With r²SCAN, we obtain for Zr4NiCo (I422) a DOS within ~0.4 eV of EF of 1.135 states/eV per atom.
With r²SCAN, we obtain for MgNbFeCo (P4/nmm) (1 + 1 superlattice) a volume per atom of 13.4 Å^3/atom.
With PET-OMat-S (machine-learned potential), we obtain for CaZnP (C2/m) a ΔEf of -0.77 eV/atom.
With HSE06, we obtain for KNaIn2As2 (P21/m) (2 + 2 superlattice) a ρ of 4.189 g/cc, an average nearest-neighbour interatomic distance of 2.871 Å, a unit-cell parameter a of 7.749 Å, a b of 4.291 Å, a c lattice constant of 10.71 Å and a conventional-cell β of 100.7 °.
With HSE06, we obtain for KCuC2 (P4/mmm) a me* of 0.57 m₀.
With DD-r2SCANH, we obtain for ScGaInAlN4 (Pm) (1 + 1 superlattice) a median of the energy distribution of optical transitions of 8.013 eV.
With PBEsol, we obtain for Ru2P2SeS (P-1) (4 + 4 superlattice) a ΔEf of -0.60 eV/atom.
Calculations on Mn2CoRhZn4 (P4/mmm) (1 + 1 superlattice) with PBEsol+DMFT yield a computed band gap Eg of 0.00 eV.
Calculations on Sr4Ag4AsPBi2 (P3m1) (2 + 2 superlattice) with HSE06 (remark: doubtful: it includes the strain energy of another functional's geometry) yield a ΔEf of -0.73 eV/atom.
With r2SCAN+SOC, we obtain for WV2Re2Al (Pm) (2 + 2 superlattice) a DOS within ~0.4 eV of EF of 0.538 states/eV per atom.
Calculations on Zr2Mn2Zn6CuHg (R3m) (2 + 2 superlattice) with r²SCAN yield a net spin moment of 0.28 μ_B/atom.
With r²SCAN, we obtain for CrWMn2O8 (C2/m) (2 + 2 superlattice) a maximum spin magnetic moment on a single atom of 4.291 Bohr magnetons.
Calculations on RbCuC2 (P42/mmc) with MS-PBEl (remark: doubtful) yield a directionally averaged hole effective mass (harmonic mean) of 1.163 m₀.
With r2SCAN+SOC, we obtain for Mo3Rh (Pm-3n) a ΔEf of 0.01 eV/atom.
Calculations on chalcopyrite CuBSe2 (I-42d) with PBEsol yield an optical absorption threshold at 10 per micron of 2.436 eV, a reflectivity at 589 nm of 35.02 %, an optical constant n at 589 nm of 3.898, an extinction coefficient k at 589 nm of 0.067, an optical constant n at 193 nm of 2.593 and an extinction coefficient k at 193 nm of 2.114.
Calculations on CsLuTe2 (R-3m) with HSE06 yield a directionally averaged hole effective mass (harmonic mean) of 0.328 m₀.
Calculations on Hf2NiCu3Al2 (P3m1) with PET-OMat-S (machine-learned potential) yield a stiffness matrix element C44 of 66.76 GPa, a νH of 0.281, a polycrystalline P-wave velocity of 4.974 km s⁻¹, a transverse sound velocity vt of the polycrystalline aggregate of 2.748 km s⁻¹ and an elastic Debye temperature θD of 369.6 K.
Calculations on antiperovskite Ba3SnO (Pm-3m) with MACE-MPA-0 (machine-learned potential) yield a volume per atom of 33.2 Å^3/atom. In the lab, it shows a volume of 32.34 Å³/atom (diffraction).
With PBEsol, we obtain for Ni2Pd3Au (Cmmm) a DOS within ~0.4 eV of EF of 1.472 states/eV per atom, a spin polarization around the Fermi energy of -49.10 % and a maximum spin magnetic moment on a single atom of 0.735 Bohr magnetons.
Calculations on In2AsP (P4/mmm) (1 + 1 superlattice) with SOGGA yield a ΔEf of -0.03 eV/atom.
With r²SCAN, we obtain for L12 TmAl3 a volume per atom of 18.5 Å^3/atom.
Calculations on wurtzite mercury telluride with PBEsol yield a B0 of 42 GPa. Experimentally, HgTe (F-43m) has a bulk modulus of 45.5 GPa.
With M06-SX, we obtain for PbCdSTe (R3m) a computed band gap Eg of 1.26 eV.
With HSEsol, we obtain for BaSe2Te (P-42_1m) a computed band gap Eg of 1.79 eV.
Calculations on a two-dimensional crystal of Pb2Bi2S5 (two layers, turned 180°, S over S) with rev-vdW-DF2 yield an interlayer binding energy Eb of the two sheets of 0.150 J m⁻².
Calculations on LaScAl2O6 (P4/mmm) (2 + 2 superlattice) with MACE-MPA-0 (machine-learned potential) yield a volume per atom of 10.4 Å^3/atom.
Calculations on Cu2Al3 (P-3m1) with r²SCAN yield a ΔEf of -0.20 eV/atom.
Calculations on NbIr3 (P6_3/mmc) with r²SCAN yield a DOS within ~0.4 eV of EF of 0.381 states/eV per atom.
Calculations on Fe3Cd (Pm-3n) with PBEsol yield a DOS within ~0.4 eV of EF of 0.950 states/eV per atom, a spin polarization around the Fermi energy of -52.55 %, a maximum spin magnetic moment on a single atom of 2.426 Bohr magnetons, a magnetocrystalline anisotropy energy (positive for an easy axis) of 0.000 meV per atom, a magnetocrystalline anisotropy energy per unit volume (positive values favor an easy axis) of 0.000 MJ/m³ and an orbital contribution to the magnetic moment of the most magnetic element of 0.058 Bohr magnetons.
With PET-OMAD-S (machine-learned potential), we obtain for LaScPd2In2 (P-3m1) a B0 of 77 GPa.
With AM05, we obtain for Sc3TiPt2 (P4/mmm) a DOS within ~0.4 eV of EF of 0.973 states/eV per atom.
With r²SCAN, we obtain for Fe2CuCo2NiGa2 (P-4m2) a DOS within ~0.4 eV of EF of 0.461 states/eV per atom, a spin polarization around the Fermi energy of -25.34 % and a maximum spin magnetic moment on a single atom of 2.909 Bohr magnetons.